Simulation summary

Q: What does DFT (PBEsol) give for Zr2MoAg intermetallic in P4/mmm?
A: The Debye temperature derived from elastic moduli is 254.7 K.

Task: estimate the r2SCAN+D3(BJ) result for Ba2BiNbO6 in C2/m (+1.6% uniaxial strain along [001]).
Answer: energy relative to the unstrained structure 2.103 meV/atom and uniaxial tensile stress (negative in compression) 2.718 GPa

Task: estimate the HSE06+D3(BJ) result for CuSiO3 in Pmma (uniaxial strain ∥ [010]: -3%) (remark: not the ground state).
Answer: maximum local spin moment 0.773 μB, energy relative to the unstrained structure 12.19 meV/atom and uniaxial tensile stress (negative in compression) -11.68 GPa

Task: estimate the MS0 result for BaAuCd3 intermetallic in I4mm.
Answer: volume 26.8 Å³/atom

Task: estimate the hybrid DFT (HSE06) result for the calcium zinc germanide CaZn2Ge2 in Fmmm.
Answer: volume 19.6 Å³/atom
Experimentally, CaZn2Ge2 (I4/mmm) has a volume of 19.23 Å³/atom (diffraction).

Task: estimate the DFT (PBEsol) result for B4PAsSb2 in R3m (remark: doubtful).
Answer: static dielectric constant 11.1

Q: What does DFT (PBEsol) give for KAg3TiSe4 in P-43m?
A: The electron band mass is 0.43 mₑ.

Q: What does r2SCAN+D3(BJ)-ATM give for SrGeP2O8 in C2/m (+1% uniaxial strain along [010], other dimensions held)?
A: The mean electronic dielectric constant ε_∞ is 2.803 and the n_∞ (orientational average) is 1.674.

Task: estimate the r2SCAN+D3(BJ) result for GaAl2PAs2 in I-4m2.
Answer: electron band mass 0.34 mₑ

Task: estimate the hybrid DFT (HSE06) result for Mo2RuNi in Pmm2.
Answer: DOS near E_F (about ±0.2 eV) 0.724 states/eV per atom and ⟨v_F⟩ 4.305 10⁵ m/s

Q: What does DFT (r2SCAN) give for Mn3FeNi2 intermetallic in P4/mmm (biaxial ε_∥ = -1.5%, (110) plane) (remark: without LO-TO splitting)?
A: The ω_max(Γ) is 321 cm^-1.

Task: estimate the DFT (LDA) result for Co7Al intermetallic in Fm-3m (uniaxial strain ∥ [001]: +1.5%).
Answer: volume 10.3 Å³/atom

Q: What does evGW0@r2SCAN give for cotunnite HfO2 in Pnma (biaxial ε_∥ = -1.2%, (001) plane)?
A: The computed E_g (direct) is 4.948 eV.
Experimentally, unstrained HfO2 (phase not stated) has a smallest direct gap of 5.9 eV.

Task: estimate the TM result for Ni4CuAl3 intermetallic in P4/mmm.
Answer: DOS near E_F (about ±0.2 eV) 0.471 states/eV per atom

Q: What does DFT (r2SCAN) give for Y6Zn3AlGa2 in Immm (+1.2% uniaxial strain along [001])?
A: The volume is 22.9 Å³/atom.

Q: What does HSE06+D3(BJ) give for ScAsS4 in P-1?
A: The volume is 21.5 Å³/atom.

Task: estimate the OFR2 result for Sr2ZrAlO6 in Fm-3m.
Answer: volume 12.4 Å³/atom

Task: estimate the DFT (PBEsol) result for Zr4RhCu in Cmmm.
Answer: ΔH_f -0.35 eV/atom

Q: What does G0W0+BSE give for Ruddlesden-Popper Ba2SnO4 in I4/mmm?
A: The n(589 nm) with excitonic effects is 2.049.

Q: What does GW (G₀W₀@r2SCAN) give for the cesium tin hydride CsSnH in Ama2 (sheared by +0.75% between the [010] and [100] axes)?
A: The computed band gap E_g is 1.47 eV.

Task: estimate the DFT (PBEsol) result for Fe in Fm-3m (at a pressure of 7.5 GPa) (remark: doubtful).
Answer: DOS near E_F (about ±0.2 eV) 1.547 states/eV per atom, ⟨v_F⟩ 3.879 10⁵ m/s, Hill-averaged shear modulus G_H 208.7 GPa, E_VRH 523.4 GPa, C11 518.5 GPa and C12 272.5 GPa
Measurements on Fe (Im-3m) at ambient pressure find a Young's modulus of 211 GPa (electrolytic iron). Measurements on Fe (bcc, Im-3m) at ambient pressure find a shear modulus of 83 GPa.

Q: What does DFT (r2SCAN) give for the silver titanium telluride Ag4TiTe4 in I-42m (biaxial ε_∥ = -1.5%, (110) plane)?
A: The strain component in the direction normal to (110) is 1.388 %.

Q: What does DFT (PBEsol) give for ordered In0.6Al0.4As0.4P0.6 in Imm2?
A: The volume is 24.3 Å³/atom.

Task: estimate the HSE06+D3 result for rhombohedral Bi2Te3.
Answer: computed band gap E_g 0.86 eV
Measurements on Bi2Te3 (R-3m) find a band gap of 0.13 eV (trigonal).